Simulation summary

Within DFT (LDA), Pb2SnS2Se (Imm2) (-3% biaxial strain in the (001) plane) is found to have a volume of 24 Å³/atom.

Experiment gives LiAlO2 (P41212) a volume of 10.52 Å³/atom (diffraction). Within DFT (r2SCAN), LiAlO$_2$ (P3m1) is found to have a volume of 10 Å³/atom.

Sr2Pb2O3S (Fmm2) (-0.8% biaxial strain in the (001) plane) was studied in rev-vdW-DF2, where its volume equals 21 Å³/atom.

In experiments on unstrained LuFe2O4 (R-3m), the volume is 12.34 Å³/atom (diffraction). Within MACE-MPA-0 (machine-learned potential), LuFe$_2$O$_4$ (C2/m) (-2% biaxial strain in the (001) plane) is found to have a volume of 13 Å³/atom.

Sb$_4$As$_3$I$_3$ (Cm) (+3% uniaxial strain along [001]) was studied in PBE+D3(BJ), where its volume equals 30 Å³/atom.

Within DFT-PBE, Fe$_2$CoAs$_3$ (Pm) is found to have a volume of 13 Å³/atom.

SnSiTe (P4/nmm) (+1.6% biaxial strain in the (001) plane) was studied in rev-vdW-DF2, where its volume equals 27 Å³/atom.

Experimentally, TaN (P6/mmm) has a volume of 11.31 Å³/atom (diffraction). Within DFT-PBEsol, TaN (P63mc) is found to have a volume of 13 Å³/atom.

Within DFT-PBE, SnZnTe$_2$ (I4/mcm) is found to have a volume of 29 Å³/atom.

In experiments on TlI (Pm-3m), the volume is 36.99 Å³/atom (diffraction). CsCl-type TlI was studied in TPSS, where its volume equals 38 Å³/atom.

CrPbSTe (R3m) was studied in MACE-MPA-0 (machine-learned potential) (remark: not the ground state; doubtful: it relaxed to a cell whose proportions differ from the given one's by over 8%), where its volume equals 24 Å³/atom.

MnCr2Co (P3m1) was studied in PET-OMat-S (machine-learned potential), where its volume equals 11 Å³/atom.